First-principles data

Crystal & Symmetry & System & Functional & Remark & Result & observed \\
\hline
(Ca, Hf)-codoped w-Al0.75Sc0.25N with Ca on 4.17% and Hf on 4.17% of cation sites & - & stress-free, one quasi-random Al32Sc12Hf2Ca2N48 cell & LDA & not checked against measurements & a 3.253 angstrom; unit-cell parameter c 4.955 angstrom & - \\
hexagonal lithium monoboride & P63/mmc, No. 194 & - & RPBE & the lattice has imaginary phonons at 295 K in one or more functionals & lattice constant a 4.0674 angstrom; c-axis length 3.1292 angstrom & - \\
wurtzite-structure AlN with 33.3% of its cation sites occupied by Y & - & (0001) film at +2% biaxial strain, one quasi-random Al32Y16N48 cell & r²SCAN+rVV10 & not checked against measurements & a 3.413 angstrom; unit-cell parameter c 5.059 angstrom & - \\
wurtzite AlN with Mg on 8.33% of the cation sites and Ti on 8.33% of the cation sites & - & (0001) film at +2% biaxial strain, one quasi-random Al40Mg4Ti4N48 cell & r²SCAN+rVV10 & not checked against measurements & a 3.210 angstrom; unit-cell parameter c 4.899 angstrom & - \\
(Zn, Ta) co-doped layered hexagonal AlN with 33.3% Zn and 16.7% Ta on the cation sites, layers held flat & - & stress-free, one quasi-random Al24Zn16Ta8N48 cell & r²SCAN & not checked against measurements & a 3.384 angstrom; unit-cell parameter c 4.409 angstrom & - \\
AuCu3-type YSn3 & Pm-3m & - & PBEsol & - & lattice constant a 4.645 angstrom & a = 4.667 Å (experimental value quoted from Kawashima et al.) \\
w-ZnO with 8.33% Ga and 4.17% compensating vacancies on the cation sublattice & - & stress-free, one quasi-random Zn42Ga4O48 cell & LDA & not checked against measurements & a 3.189 angstrom; unit-cell parameter c 5.133 angstrom & - \\
wurtzite-structure AlN with 8.33% of its cation sites occupied by Gd & - & (0001) film at +1% biaxial strain, one quasi-random Al44Gd4N48 cell & r²SCAN+rVV10 & not checked against measurements & a 3.200 angstrom; unit-cell parameter c 5.000 angstrom & - \\
cubic osmium monosilicide & Pm-3m, No. 221 & - & r²SCAN & - & lattice constant a 2.9359 angstrom & a = 2.963 Å (CsCl type) \\
HfO2 (polar orthorhombic Pca2₁) doped with Eu on 6.25% of the cation sublattice and charge-balanced by vacancies on 1.56% of O sites & - & stress-free, one quasi-random Hf30Eu2O63 cell & HSE06 & not checked against measurements & a 5.268 angstrom; lattice constant b 5.055 angstrom; unit-cell parameter c 5.096 angstrom & - \\
beryllium-substituted zincblende Al0.67Sc0.33N with a cation-site dopant fraction of 12.5% balanced by vacancies at 4.17% of the nitrogen positions & - & stress-free, one quasi-random Al26Sc16Be6N46 cell & PBEsol & not checked against measurements & a 4.504 angstrom & - \\
(Zn, Nb)-codoped w-GaN with Zn on 4.17% and Nb on 2.08% of cation sites & - & stress-free, one quasi-random Ga45Zn2NbN48 cell & HSE06 & not checked against measurements & a 3.195 angstrom; unit-cell parameter c 5.186 angstrom & - \\